First-principles data

MS2 run on MgZn3S4 in No. 156, (0001) in-plane biaxial strain of +1% finished: computed band-gap energy = 2.8 eV [measured: Zn0.75Mg0.25S (alloy, P63mc): band gap = 3.95 eV (film, 300 K, optical transmission)]
LAK run on NaIrSi3 in No. 107 finished: electronic DOS in a window of about ±0.2 eV centered on the Fermi energy = 0.327 states/eV per atom
PBEsol run on Mn2AuZn in No. 123, shear strain of +3.38% between the [001] and [110] directions finished: electronic DOS in a window of about ±0.4 eV centered on the Fermi energy = 0.612 states/eV per atom, maximum atom-resolved spin moment = 3.487 Bohr magnetons, elastic strain energy = 4.453 meV/atom, shearing stress (τ) = 2.937 GPa
PET-OMat-S (machine-learned potential) run on SnTe2 in No. 227 finished: mean atomic volume = 33 A^3/atom
PBE run on FeMn2CSn in No. 123, -1.5% strain applied along the [100] axis finished: electronic DOS in a window of about ±0.2 eV centered on the Fermi energy = 0.910 states/eV per atom, spin polarisation of the electronic states near the Fermi level = -21.12 %, maximum atom-resolved spin moment = 1.323 Bohr magnetons, elastic strain energy = 2.655 meV/atom, stress along the uniaxial loading direction (positive for tension) = -4.983 GPa
PBEsol run on chalcopyrite AgGaTe2 finished: mean atomic volume = 30 A^3/atom [measured: volume = 29.51 Å³/atom (diffraction)]
PBEsol run on PdAu7 in No. 65, -3% strain applied along the [100] axis finished: longest Au bond length in the first coordination shell = 2.919 Å, mean ε_trans = 1.273 %
PBEsol run on Y2InGaO6 in R3, on the lattice of Sc2InGaO6 finished: lowest Γ-point phonon frequency excluding acoustic modes (imaginary reported as negative) = 158.7 cm^-1
MACE-MPA-0 (machine-learned potential) run on Fe2Co3Pt3 in No. 69 finished: formation energy per atom = -0.1 eV/atom
PBE run on TaHfC in No. 156 finished: electronic DOS in a window of about ±0.2 eV centered on the Fermi energy = 0.948 states/eV per atom, average electron speed at the Fermi level = 2.953 10⁵ m/s
r2SCAN run on 24R-ZnS finished: computed band-gap energy = 2.6 eV [measured: ZnS (zincblende, F-43m): band gap = 3.8 eV (direct)]
Tersoff (force field) run on 27R-SiC, -1.5% strain applied along the [1-100] axis finished: mean atomic volume = 10 A^3/atom [measured: unstrained SiC (27-layer polytype, R3m): volume = 10.34 Å³/atom (diffraction)]
PBEsol run on Hg2SSe in No. 186 finished: bulk modulus B = 55 GPa
LDA run on FePtNi2 in No. 47 finished: average electron speed at the Fermi level = 2.506 10⁵ m/s, spin polarisation of the electronic states near the Fermi level = -40.51 %, maximum atom-resolved spin moment = 2.645 Bohr magnetons
vdW-DF-C09 run on AlBAs2 in No. 187 finished: mean atomic volume = 23 A^3/atom
PBE run on Li2Sr2Mg2O5 in No. 164 finished: me* = 0.81 m_0
r2SCAN run on Ba3ZrTi2O9 in No. 25, +2% strain applied along the [001] axis finished: elastic strain energy = 2.118 meV/atom, stress along the uniaxial loading direction (positive for tension) = 2.660 GPa
LDA run on FeCo3PdNi3 in No. 115, +1.2% strain applied along the [001] axis finished: electronic DOS in a window of about ±0.2 eV centered on the Fermi energy = 1.164 states/eV per atom, spin polarisation of the electronic states near the Fermi level = -65.34 %, maximum atom-resolved spin moment = 2.516 Bohr magnetons
PBE run on Mg3CuS4 in No. 187 (remark: doubtful) finished: formation energy per atom = -1.0 eV/atom
PBE+D3(BJ) run on ReMoS2Te2 in No. 156 finished: ρ = 8.316 g/cm^3, mean distance to the closest neighbouring atom = 2.506 Å, a-axis lattice constant = 3.284 Å, cell parameter along the c axis = 12.86 Å, mean distance between the rhenium site and the 6 closest atoms = 2.571 Å
SevenNet-l3i5+D3(BJ) (machine-learned potential) run on Ta3Nb3Br16 in No. 8 finished: mean atomic volume = 25 A^3/atom
PBEsol run on ZrO2 in No. 137 (remark: without LO-TO splitting) finished: highest Γ-point phonon frequency = 642 cm^-1 [measured: highest zone-centre phonon = 648 cm⁻¹ (tetragonal, powder, Raman spectroscopy)]
MACE-MPA-0 (machine-learned potential) run on TaZrSi2 in R-3m finished: G_VRH = 76.92 GPa, VRH Young's modulus = 192.2 GPa, stiffness matrix element C11 = 220.2 GPa, stiffness matrix element C12 = 53.75 GPa, stiffness matrix element C13 = 102.8 GPa, stiffness matrix element C33 = 194.5 GPa
r2SCAN run on B2 ZrRu in No. 221 finished: mean atomic volume = 17 A^3/atom [measured: volume = 17.21 Å³/atom (diffraction)]
PBEsol run on Ta2VN3 in No. 174, +0.8% strain applied along the [1-100] axis finished: a-axis lattice constant = 5.111 Å, cell parameter along the c axis = 2.816 Å, ρ = 11.92 g/cm^3, mean distance to the closest neighbouring atom = 2.047 Å, shortest bond length from Ta to its first coordination sphere = 2.017 Å, longest Ta bond length in the first coordination shell = 2.133 Å
PBE run on TaAl5 in No. 182 finished: bulk modulus B = 110 GPa
PET-OMAD-S (machine-learned potential) run on InGa3B2Sb6 in No. 156 finished: G_VRH = 27.99 GPa, VRH Young's modulus = 72.11 GPa, stiffness matrix element C11 = 89.18 GPa, stiffness matrix element C12 = 37.11 GPa, stiffness matrix element C13 = 32.98 GPa, stiffness matrix element C33 = 131.5 GPa
LDA run on GaAlN2 in P3m1, +0.5% biaxial strain in the (0001) plane finished: computed band-gap energy = 2.9 eV
PBEsol run on WPt in No. 123, -4.5% strain applied along the [110] axis finished: mean atomic volume = 15 A^3/atom
PBEsol run on Sc2PBr in No. 123 (remark: without LO-TO splitting) finished: highest Γ-point phonon frequency = 208 cm^-1
PET-OMAD-S (machine-learned potential) run on ZrTiN2 in P-6m2 finished: mean atomic volume = 11 A^3/atom
PBEsol run on Bi-II finished: mean atomic volume = 32 A^3/atom [measured: Bi (R-3m): volume = 34.99 Å³/atom (4 K, diffraction)]